Simulation summary

formula & space group & theory & remark & result & experiment \\
\hline
S$_8$V$_7$ & C2/m & hybrid DFT (HSE06) & - & theoretical direct band gap 0.92 eV & - \\
As$_4$In$_2$MgSn & I$\bar{4}$2m & hybrid DFT (HSE06) & - & theoretical direct band gap 0.92 eV; theoretical SOC-corrected band gap 0.81 eV & - \\
CaLi$_2$S$_4$Si & I$\bar{4}$2m & hybrid DFT (HSE06) & - & theoretical direct band gap 3.70 eV & - \\
ThTi$_2$O$_6$ (thorium titanate) & P$\bar{3}$1m & hybrid DFT (HSE06) & - & theoretical direct band gap 4.95 eV; theoretical SOC-corrected band gap 4.80 eV & - \\
Li6O2Te & P-31m & hybrid DFT (HSE06) & - & theoretical direct band gap 3.61 eV; theoretical SOC-corrected band gap 3.38 eV; mass per unit volume 2.53 g/cm³; formation energy ΔE$_{cp}$ relative to the most competing phases 16 meV/atom & - \\
GaO$_8$Ti$_2$V & Pc & hybrid DFT (HSE06) & - & theoretical direct band gap 3.04 eV; theoretical SOC-corrected band gap 3.01 eV & - \\
Sc$_2$SeTe$_2$ & Immm & hybrid DFT (HSE06) & - & theoretical direct band gap 0.94 eV; theoretical SOC-corrected band gap 0.13 eV & - \\
As$_2$Rb$_6$TeZn & R$\bar{3}$m & hybrid DFT (HSE06) & - & theoretical direct band gap 1.61 eV; theoretical SOC-corrected band gap 1.42 eV & - \\
AgGe$_2$Li$_3$O$_8$Zn$_2$ & P222 & hybrid DFT (HSE06) & - & theoretical direct band gap 3.21 eV; theoretical SOC-corrected band gap 2.82 eV & - \\
YIrTe4 & Pnma & hybrid DFT (HSE06) & - & theoretical direct band gap 1.03 eV; theoretical SOC-corrected band gap 0.45 eV & - \\
Mg2SnO4 & P4122 & hybrid DFT (HSE06) & - & theoretical direct band gap 4.91 eV; mass per unit volume 4.78 g/cm³; formation energy ΔE$_{cp}$ relative to the most competing phases -20 meV/atom & Mg2SnO4 (spinel, Fd-3m): density 4.864 g/cm³ (X-ray density) \\
Ba$_3$IrO$_6$ & C2/m & hybrid DFT (HSE06) & - & theoretical direct band gap 2.05 eV & - \\
Be$_3$Po$_2$Te & Cmc2$_1$ & hybrid DFT (HSE06) & - & theoretical direct band gap 2.80 eV; theoretical SOC-corrected band gap 1.85 eV; mass per unit volume 6.61 g/cm³; formation energy ΔE$_{cp}$ relative to the most competing phases 8 meV/atom & - \\
KO$_8$Sb$_3$ & P$\bar{3}$m1 & hybrid DFT (HSE06) & - & theoretical direct band gap 3.74 eV; theoretical SOC-corrected band gap 3.55 eV; mass per unit volume 4.57 g/cm³; formation energy ΔE$_{cp}$ relative to the most competing phases 105 meV/atom & - \\
ZnMoO2F4 & Pmn21 & hybrid DFT (HSE06) & - & theoretical direct band gap 1.56 eV; theoretical SOC-corrected band gap 1.37 eV & - \\
Cd$_4$STe$_3$ & I$\bar{4}$2m & hybrid DFT (HSE06) & - & theoretical direct band gap 1.50 eV; theoretical SOC-corrected band gap 1.27 eV & - \\
CuGaTe$_4$Zn$_2$ & I$\bar{4}$2m & hybrid DFT (HSE06) & - & theoretical direct band gap 1.70 eV & - \\
Ba$_2$SrH$_4$(CN$_2$) & P4/mbm & hybrid DFT (HSE06) & - & theoretical direct band gap 3.20 eV; theoretical SOC-corrected band gap 3.12 eV & - \\
PbSSeSn & Cm & hybrid DFT (HSE06) & - & theoretical direct band gap 1.06 eV & - \\
Hf$_4$LiNaS$_{12}$Sc$_2$ & Cm & hybrid DFT (HSE06) & - & theoretical direct band gap 2.73 eV; theoretical SOC-corrected band gap 2.18 eV & - \\
C$_3$In$_2$N$_6$ & P321 & hybrid DFT (HSE06) & - & theoretical direct band gap 2.89 eV; theoretical SOC-corrected band gap 2.87 eV & - \\
Li6InN3 & C2/m & hybrid DFT (HSE06) & - & theoretical direct band gap 2.61 eV & - \\
A-type thulium oxyorthosilicate & - & hybrid DFT (HSE06) & 4f levels left out & theoretical direct band gap 6.80 eV; theoretical SOC-corrected band gap 6.51 eV & - \\
half-Heusler HfPtSn & - & hybrid DFT (HSE06) & - & theoretical direct band gap 2.47 eV; theoretical SOC-corrected band gap 1.13 eV & - \\
Cu$_2$SrTe$_2$ & Pnma & r2SCAN+rVV10 & - & theoretical direct band gap 1.08 eV & - \\
BiInF8 & P-1 & HSE06+D3 & - & theoretical direct band gap 4.48 eV; theoretical SOC-corrected band gap 4.48 eV; mass per unit volume 5.08 g/cm³; formation energy ΔE$_{cp}$ relative to the most competing phases 18 meV/atom & - \\
SnWO4 & Pnna & hybrid DFT (HSE06) & - & theoretical direct band gap 1.99 eV; theoretical SOC-corrected band gap 1.89 eV & band gap 1.7 eV (α, orthorhombic); SnWO4 (β, P213): optical gap 2.91 eV (powder, microcubes) \\
B$_6$O$_{13}$Zn$_4$ & I$\bar{4}$3m & hybrid DFT (HSE06) & - & theoretical direct band gap 5.64 eV & band gap 5.71 eV (UV cutoff edge in transmission) \\
MnO$_{21}$P$_6$Si$_2$ & P2$_1$/c & r2SCAN+U & - & theoretical direct band gap 2.44 eV & - \\
CuPt-ordered InGaP2 & R3m & r2SCANh & - & theoretical direct band gap 1.60 eV; theoretical SOC-corrected band gap 1.57 eV; mass per unit volume 4.48 g/cm³; formation energy ΔE$_{cp}$ relative to the most competing phases 43 meV/atom & band gap 1.8 eV (CuPt-ordered, 298 K, approximate, spontaneously ordered sample), band gap 1.85 eV (CuPt-ordered, 298 K, ordered alloy, smallest gap observed) \\
Al$_2$N$_6$W$_3$ & Cmcm & hybrid DFT (HSE06) & - & theoretical direct band gap 2.01 eV; theoretical SOC-corrected band gap 1.34 eV & - \\
α-strontium phosphate & R$\bar{3}$m & hybrid DFT (HSE06) & - & theoretical direct band gap 7.57 eV; theoretical SOC-corrected band gap 7.39 eV; mass per unit volume 4.49 g/cm³; formation energy ΔE$_{cp}$ relative to the most competing phases -27 meV/atom & density 4.53 g/cm³ (trigonal) \\